When zinc-blende InAs in F-43m, no. 216 (+1.5% uniaxial strain along [111]) is calculated with DFT-PBEsol, the ΔE vs. the undeformed cell is 1.632 meV per atom and the uniaxial normal stress (compression negative) is 1.288 GPa.
When Pb1 Si1 Sn1 in Cm, no. 8 (on the lattice of SnGeSi) is calculated with DFT-PBEsol (remark: doubtful), the mean density of states in a window of roughly ±0.2 eV centred on EF is 0.066 states/eV per atom.
We ran DFT-PBE on Li2CuIn in Fm-3m and found that its bulk modulus is 44 GPa.
When Y3ScAl2N6 in Pmmm is calculated with DFT-r2SCAN, the cell volume per atom is 12.4 A^3/atom.
When S2 Zr1 in P42/nmc, no. 137 is calculated with GW (G0W0 from PBEsol), the computed direct band gap is 1.605 eV.
We ran WC on MnFe2CoNi8 in P4mm and found that its magnetic moment per atom is 1.29 μB per atom.
We ran DFT-r2SCAN on Ge2 Te5 V2 in P-3m1, no. 164 (-1.5% biaxial strain in the (0001) plane) and found that its mean density of states in a window of roughly ±0.2 eV centred on EF is 0.673 states/eV per atom, its spin polarization near EF is 91.09 % and its highest spin moment of any atom is 2.233 μB.
We ran SevenNet-0 (machine-learned potential) on O7 P2 Si1 in P63/m, no. 176 (+3% biaxial strain in the (0001) plane, other dimensions held) and found that its ΔE vs. the undeformed cell is 9.731 meV per atom and its mean in-plane normal stress in the tension-positive convention is 4.208 GPa.
We ran DFT-PBEsol on C1 Ti1 in P63/mmc, no. 194 and found that its electronic DOS g(EF) is 0.259 states/eV per atom.
We ran DFT-PBEsol on N2 P2 Ti3 in P21/m, no. 11 and found that its formation enthalpy is -1.02 eV atom⁻¹.
When C1 Ge3 Pb4 in Amm2, no. 38 is calculated with PET-OMat-S (machine-learned potential), the GH is 15.55 GPa, the Young's modulus E in the Hill approximation is 41.52 GPa, the Poisson's ratio (Voigt–Reuss–Hill average) is 0.335, the polycrystalline P-wave velocity is 2.909 km s⁻¹, the polycrystalline transverse sound velocity is 1.451 km s⁻¹ and the elastic Debye temperature θD is 156.4 K.
We ran DFT-PBE on O6 Pb1 Sn1 Ti2 in P4/mmm, no. 123 (at 6 GPa) and found that its lowest Γ-point phonon frequency excluding acoustic modes (imaginary reported as negative) is -165.4 1/cm.
When Ag1 Al1 Cu1 Pt1 in Pmmm, no. 47 (-0.5% uniaxial strain along [010]) is calculated with DFT-PBEsol, the mean density of states in a window of roughly ±0.2 eV centred on EF is 0.380 states/eV per atom, the Fermi-surface average of vF is 6.979 10⁵ m/s, the ΔE vs. the undeformed cell is 0.106 meV per atom and the uniaxial normal stress (compression negative) is -0.277 GPa.
When S1 Sn1 in Pnma, no. 62 is calculated with DFT-PBEsol, the GH is 24.61 GPa, the Young's modulus E in the Hill approximation is 60.86 GPa, the Poisson's ratio (Voigt–Reuss–Hill average) is 0.236, the polycrystalline P-wave velocity is 3.656 km s⁻¹ and the polycrystalline transverse sound velocity is 2.149 km s⁻¹. In the lab, it shows a shear modulus of 23.11 GPa (polycrystal, 97% dense, ultrasonic speeds), a Young's modulus of 39.6 GPa (ultrasonic pulse echo), a Poisson's ratio of 0.251 (polycrystal, 97% dense, ultrasonic longitudinal and transverse speeds), a longitudinal speed of sound of 3715 m/s (ultrasonic pulse echo) and a transverse speed of sound of 1701 m/s (ultrasonic pulse echo).
We ran HSE03 on Mo2 Se3 Te1 in Imm2, no. 44 and found that its computed Eg is 1.05 eV. In the lab, Mo2 Se3 Te1 (alloy, P63/mmc) shows an optical gap of 1.42 eV (1 layer, photoluminescence peak).
We ran DFT-PBEsol on a sheet of HfZrN2Br2 (+3% uniaxial strain in its plane, at right angles to a shortest lattice vector) and found that its ionization energy is 6.24 eV.
When CdI2-type HfSe2 (-1.5% biaxial strain in the (0001) plane) is calculated with DFT (LDA), the lowest Γ-point phonon frequency excluding acoustic modes (imaginary reported as negative) is 97.40 1/cm.
We ran GFN1-xTB (tight binding) on 3R-MoSe2 in R3m, no. 160 (+1.5% biaxial strain in the (0001) plane) (remark: doubtful: it relaxed to a cell whose proportions differ from the given one's by over 8%) and found that its lowest Γ-point phonon frequency excluding acoustic modes (imaginary reported as negative) is 127.7 1/cm.
We ran DFT (LDA) on O4 Ti1 V1 in P21/c, no. 14 (+1.5% biaxial strain in the (001) plane) and found that its lattice parameter a is 5.434 angstrom, its cell length b is 4.596 angstrom, its lattice constant c is 5.311 angstrom, its density ρ is 4.536 g cm⁻³, its average nearest-neighbor distance is 1.893 angstrom and its smallest first-neighbour distance of oxygen is 1.885 angstrom.
When A-La2O3 (+2.25% biaxial strain in the (0001) plane) is calculated with DFT-PBEsol, the ΔE vs. the undeformed cell is 10.80 meV per atom and the mean in-plane normal stress in the tension-positive convention is 4.787 GPa.
We ran DFT-PBEsol on LiNO3 in R-3c and found that its formation enthalpy is -1.10 eV atom⁻¹. Experimentally, it has a formation enthalpy of -483.1 kJ/mol (298 K).
We ran DFT-PBE on sphalerite ZnTe and found that its formation enthalpy is -0.47 eV atom⁻¹. In experiments on it, the formation enthalpy is -28.1 kcal/mol (298 K).
When cubic SrVO3 in Pm-3m, no. 221 is calculated with DFT-PBE, the density ρ is 5.390 g cm⁻³, the average nearest-neighbor distance is 2.089 angstrom, the lattice parameter a is 3.859 angstrom and the average nearest-neighbor distance at the 6-coordinate V site is 1.930 angstrom. In the lab, SrVO3 (Pm-3m) shows a = 3.84 Å (cubic perovskite).
We ran rigid-ion Morse (force field) on Ba1 Fe2 O6 Zr1 in R3, no. 146 and found that its bulk modulus is 147 GPa.